DFT results

Q: What does PBEsol give for zinc-blende mercury selenide (F-43m)?
A: The volume per atom is 28.8 Å3/atom.
As measured, HgSe (F-43m) has a volume of 28.15 Å³/atom (diffraction).

Q: What does Stillinger-Weber (force field) give for HgCdSeTe (Pmm2) (biaxially strained by -4.5% in the (010) plane)?
A: The volume per atom is 29.3 Å3/atom.

Task: estimate the LDA result for berthierite (FeSb2S4).
Answer: volume per atom 18.8 Å3/atom
In the lab, it shows a volume of 21.77 Å³/atom (diffraction).

Task: estimate the PBEsol result for tetragonal BaTiO3 (P4mm).
Answer: volume per atom 12.8 Å3/atom
As measured, BaTiO3 (P4mm) has a volume of 12.86 Å³/atom (diffraction).

Q: What does PBE give for NdFeSi (P4/nmm) (biaxially strained by -4.5% in the (001) plane) (remark: doubtful)?
A: The volume per atom is 18.3 Å3/atom.

Task: estimate the rVV10 result for GaB3N2Sb2 (Pmm2).
Answer: volume per atom 16.0 Å3/atom

Q: What does PBEsol+D3(BJ) give for Na2LiF3 (P-3m1) (biaxially strained by +2% in the (0001) plane)?
A: The volume per atom is 10.8 Å3/atom.

Q: What does PBEsol give for InAl7N8 (Cm) (-0.8% uniaxial strain along [100])?
A: The volume per atom is 11.0 Å3/atom.